When intermetallic Cu3In (space group P-3m1) (2 GPa) is calculated with DFT (LDA), the unit cell dimension a is 2.782 Å, the unit-cell parameter c is 8.136 Å, the ρ_calc is 9.303 g cm⁻³, the avg. NN distance rNN is 2.520 Å, the shortest Cu–X distance (X in the first shell) is 2.446 Å and the maximum first-shell bond length around copper is 2.782 Å. When Ge1 Pd1 Pt3 Si3 (space group Pm) (under biaxial strain of +1.5% in the (010) plane) is calculated with DFT (PBEsol), the computed VBM–CBM gap is 0.00 eV. When wurtzite InN (under biaxial strain of -0.75% in the (11-20) plane) is calculated with MACE-MPA-0 (machine-learned potential) (remark: without LO-TO splitting), the highest phonon wavenumber at q = 0 (without LO–TO splitting) is 554 1/cm. In experiments on InN (F-43m), the highest zone-centre phonon is 457 cm⁻¹ (film, Raman scattering). When PbSrHf2O6 (space group I-42m) is calculated with DFT (r2SCAN), the atomic volume is 13.8 Å^3/atom. When L10 NiCu (under biaxial strain of -1.6% in the (001) plane) is calculated with DFT (PBEsol), the lowest Γ-point phonon frequency excluding acoustic modes (imaginary reported as negative) is 193.6 1/cm. We ran PET-OMat-S (machine-learned potential) on TiWVC2 (titanium tungsten vanadium carbide) (space group R3m) and found that its E_f is -0.49 eV/atom. We ran DFT (r2SCAN) on Ge2 Ir3 Si1 Ti3 (space group P3) and found that its electronic density of states near the Fermi level (within about 0.2 eV) is 0.555 states/eV per atom. We ran DFT (LDA) on In4Ga3ScN8 (indium gallium scandium nitride) (space group Pm) and found that its directional harmonic mean hole mass ⟨1/mh*⟩⁻¹ is 0.287 m_e. We ran optB88-vdW on As1 Br1 W1 (space group P-6m2) and found that its electronic density of states near the Fermi level (within about 0.2 eV) is 0.754 states/eV per atom. When Cl1 P1 Zn2 (space group P3m1) (under biaxial strain of -2.4% in the (0001) plane) is calculated with DFT (LDA), the atomic volume is 20.2 Å^3/atom. We ran rev-vdW-DF2 on CaHfAs2 (calcium hafnium arsenide) (space group R-3m) (under biaxial strain of -1% in the (0001) plane) and found that its atomic volume is 22.5 Å^3/atom. When C3 Pb1 Si2 (space group P3m1) is calculated with HSE06+D3(BJ), the computed Eg^dir is 2.001 eV. We ran DFT (PBEsol) on Br5 I1 Pb1 Sn1 Tl2 (space group Pmmm) and found that its conduction-band effective mass is 0.11 m_e. We ran DFT (LDA) on 2H-CuInO2 (space group P63/mmc) and found that its conduction-band effective mass is 0.49 m_e. We ran DFT (PBEsol) on ordered Cd0.8Hg0.2Se (space group Cm) and found that its ρ_calc is 6.113 g cm⁻³, its avg. NN distance rNN is 2.639 Å, its unit cell dimension a is 14.30 Å, its lattice constant b is 4.320 Å, its unit-cell parameter c is 10.56 Å and its conventional unit cell angle β is 119.6 degrees. When Janus SnSSe (space group P3m1) (P3m1 site ordering, fraction of unlike pairs = 50%) is calculated with r²SCAN+D3(BJ) (remark: doubtful: it includes the strain energy of another functional's geometry), the energy measured from that of the P3m1 ordering with an unlike-pair fraction of 20% is 2.234 meV/atom.